Simulation summary

Crystal & Symmetry & Case & Functional & Remark & Computed smallest direct gap [eV] & observed \\
\hline
HfTiO4 & C2/m & (001) surface, 14.5 Å film & DFT-PBEsol & - & 3.267 & - \\
Hf3Se5S & P31m & - & PBE0@PBE & doubtful: the k-points may have missed a band edge, or a crossing of bands & 2.908 & - \\
CsGaS2-mC16 (100) & - & 10.7-Å-thick slab & hybrid DFT (HSE06) & - & 3.510 & - \\
CdMg2O4Zn (11-20) & P3m1 & 8.4-Å-thick slab & hybrid DFT (HSE06) & - & 2.977 & - \\
IPTi & P3m1 & - & hybrid DFT (HSE06) & - & 1.412 & - \\
chalcopyrite MgN2Si (110) & I-42d & 9.8-Å-thick slab & DFT-PBE & - & 2.731 & MgN2Si (Pna21): smallest direct gap = 6.35 eV (film, optical transmittance) \\
InSbSeTe2 & R3m & sheet, 2 layers & PBE+D3(BJ) & doubtful: the gap is so narrow that the bands may be crossed or inverted & 0.285 & - \\
GeO4Ti & Cmmm & - & DFT-PBEsol & - & 1.008 & - \\
BiGeSbTe4 & R3m & two-dimensional structure, 1-layer slab & HSE06@PBE & - & 0.903 & bulk BiGeSbTe4 (trigonal, R-3m): band gap = 0.2 eV \\
BN & P-6m2 & sheet, 3 layers & hybrid DFT (HSE06) & - & 5.960 & BN (hexagonal (layered), P63/mmc): smallest direct gap = 6.42 eV (film, 300 K, photocurrent excitation spectroscopy) \\
double perovskite La2LiO6Ta (010) & - & 5.8-Å-thick slab & vdW-DF-cx & - & 3.685 & - \\
SnGe3I8 & R-3m & sheet, 3 layers & PBE0@PBE & - & 3.268 & - \\